Calculated properties

1. K2PtC2 in P-3m1: DFT (PBE) volume per atom 24.5 Å^3/atom
2. rocksalt lead monoselenide: DFT (PBEsol) volume per atom 28.4 Å^3/atom; vs experiment: volume = 28.71 Å³/atom (diffraction)
3. alpha-cristobalite silicon(IV) oxide: Tersoff (force field) volume per atom 15.3 Å^3/atom; vs experiment: volume = 14.11 Å³/atom (10 K, diffraction)
4. InGaNSb in R3m: DFT (PBEsol) volume per atom 21.4 Å^3/atom
5. HfZrO4 in Pmmn: MACE-MPA-0 (machine-learned potential) volume per atom 11.5 Å^3/atom
6. LiAg2Cd in Fm-3m: DFT (PBEsol) volume per atom 16.9 Å^3/atom
7. AuCu3-type ScIn3 in Pm-3m: PET-OMat-S (machine-learned potential) volume per atom 23.5 Å^3/atom; vs experiment: volume = 22.18 Å³/atom (diffraction)
8. Rb3KHg2O4 in Amm2: DFT (PBEsol) volume per atom 23.4 Å^3/atom
9. BaSrTiSnO6 in I-4: PET-OMat-S (machine-learned potential) volume per atom 13.5 Å^3/atom
10. ZrSnS2Se2 in Pm: PET-OMat-S+D3(BJ) (machine-learned potential) volume per atom 23.9 Å^3/atom
11. CoNi2O3 in P-3m1: DFT (PBEsol) volume per atom 8.8 Å^3/atom
12. AuCu2AsSe4 in P-42m: PBE+D4 volume per atom 22.9 Å^3/atom
13. orthorhombic antimony sesquioxide in Pccn: MACE-MPA-0+D3(BJ) (machine-learned potential) volume per atom 16.9 Å^3/atom; vs experiment: volume = 16.56 Å³/atom (diffraction)
14. AlIn2GaP3As in P1: DFT (PBEsol) volume per atom 23.3 Å^3/atom
15. Ga6P3Sb2As in C2: PET-OMAD-S (machine-learned potential) volume per atom 23.1 Å^3/atom
16. CrB-type vanadium monoboride: MACE-MPA-0 (machine-learned potential) volume per atom 9.2 Å^3/atom; vs experiment: volume = 9.16 Å³/atom (295 K, diffraction)
17. α-hafnium metal: DFT (PBEsol) volume per atom 21.5 Å^3/atom; vs experiment: volume = 22.38 Å³/atom (diffraction)
18. Ti2SnGeO8 in Immm: rigid-ion Morse (force field) volume per atom 10.6 Å^3/atom
19. PtPdSe2S2 in Pc: rev-vdW-DF2 volume per atom 21.0 Å^3/atom
20. NiAs-type ferrous telluride: DFT (PBEsol) volume per atom 17.8 Å^3/atom; vs experiment: volume = 17.67 Å³/atom (diffraction)
21. Pt2Pd4GeSi2 in Amm2: DFT (PBE) volume per atom 15.0 Å^3/atom
22. Sr2AuC in Cmcm: DFT (PBEsol) volume per atom 24.3 Å^3/atom
23. Ni (nickel) in Fm-3m: DFT (PBEsol) volume per atom 10.4 Å^3/atom; vs experiment: volume = 10.94 Å³/atom (diffraction)
24. Ga2SeS in P-3m1: DFT-LDA volume per atom 22.2 Å^3/atom
25. NbS2Br2 in C2/m: PET-OMAD-S+D3(BJ) (machine-learned potential) volume per atom 22.0 Å^3/atom
26. Na4Se5S in Cm: DFT-LDA volume per atom 22.6 Å^3/atom
27. hexagonal germanium(IV) oxide: MACE-MPA-0 (machine-learned potential) volume per atom 14.4 Å^3/atom; vs experiment: volume = 13.53 Å³/atom (diffraction)
28. MnP-type nickel monogermanide: DFT (PBE) volume per atom 13.7 Å^3/atom; vs experiment: volume = 13.40 Å³/atom (diffraction)
29. SnSiGe2 in Cm: GFN1-xTB (tight binding) volume per atom 26.6 Å^3/atom
30. Mg3TeSe2 in Cmc21: r²SCAN+D3(BJ) volume per atom 28.0 Å^3/atom
31. Bi3Se4 in R-3m: PBE+D3(BJ) volume per atom 28.3 Å^3/atom; vs experiment: volume = 29.67 Å³/atom (diffraction)
32. Cs4HfZrI12 in R-3m: DFT (PBEsol) volume per atom 42.6 Å^3/atom